SiS$_2$, nanosheet by mBEEF → theoretical widest band gap in the vicinity of the Fermi level 2.017 eV, theoretical energy gap between occupied and unoccupied states 2.017 eV
orthorhombic GdScO$_3$ by DD-r2SCANH → theoretical widest band gap in the vicinity of the Fermi level 6.823 eV, theoretical energy gap between occupied and unoccupied states 6.823 eV, largest local magnetic moment (spin contribution) 6.879 μB
Ge$_6$Si$_9$Sb (P1), near configuration by hybrid DFT (HSE06) → theoretical widest band gap in the vicinity of the Fermi level 0.450 eV, theoretical energy gap between occupied and unoccupied states 0.000 eV
X1-Lu$_2$SiO$_5$, Ni-for-Si substitution, 1 in every 4 substituted by hybrid DFT (HSE06) → theoretical widest band gap in the vicinity of the Fermi level 2.718 eV, theoretical energy gap between occupied and unoccupied states 1.829 eV, total magnetization of the cell 2 μB, largest local magnetic moment (spin contribution) 1.321 μB; vs measured: undoped Lu2SiO5 (C2/c): optical gap = 6.6 eV (8 K)
NbVO$_5$ (Pnma) by r2SCAN+D3(BJ) → theoretical widest band gap in the vicinity of the Fermi level 2.337 eV, theoretical energy gap between occupied and unoccupied states 2.337 eV
Ba2LaTaO6 (R-3), Zr substituting for La, 1 in 4 by r2SCAN+rVV10 → theoretical widest band gap in the vicinity of the Fermi level 3.594 eV, theoretical energy gap between occupied and unoccupied states 0.000 eV
beta-Mg$_2$V$_2$O$_7$, As-for-O substitution (site 2 of 7), 7.14% As doping by revM11 (remark: doubtful) → theoretical widest band gap in the vicinity of the Fermi level 7.267 eV
orthorhombic KNbO$_3$, Na-for-K substitution, 1 in every 6 substituted by DFT-LDA → theoretical widest band gap in the vicinity of the Fermi level 1.925 eV, theoretical energy gap between occupied and unoccupied states 1.925 eV